Crystal	Symmetry	System	Functional	Remark	Result	expt.
TaTiGe2Si2	F222	uniaxial [100] strain of -2.25%, laterally clamped	r2SCAN+rVV10	-	calculated energy band gap 0.0 eV	-
AlN	F-43m	(110) in-plane biaxial strain of -0.8%	GGA-PBE	without LO-TO splitting	highest Γ-point phonon frequency 653 cm-1	AlN (F-43m): highest zone-centre phonon = 646 cm⁻¹ (film, infrared spectroscopic ellipsometry)
LiMn3Ni2O8	Imm2	-	r²SCAN	-	maximum site-projected spin moment 4.280 Bohr magnetons	-
AuBr	-	atomically thin sheet, +1% equibiaxial in-plane strain	GGA-PBE	-	ionization potential 5.4 eV	-
NaCl-type BaO	-	-	rigid-ion Morse (force field)	without LO-TO splitting	highest Γ-point phonon frequency 273 cm-1	highest zone-centre phonon = 146 cm⁻¹ (infrared TO mode)
TaHfC	R3m	-	GGA-PBEsol	-	E_form -0.6 eV/atom	-
ZrAl2BaO6	P4/mmm	-	LDA	-	volume 10 Å³ per atom	-
γ-SnF2	P41212	+2% biaxial strain in the (001) plane	GGA-PBEsol	-	static dielectric constant κ 17	-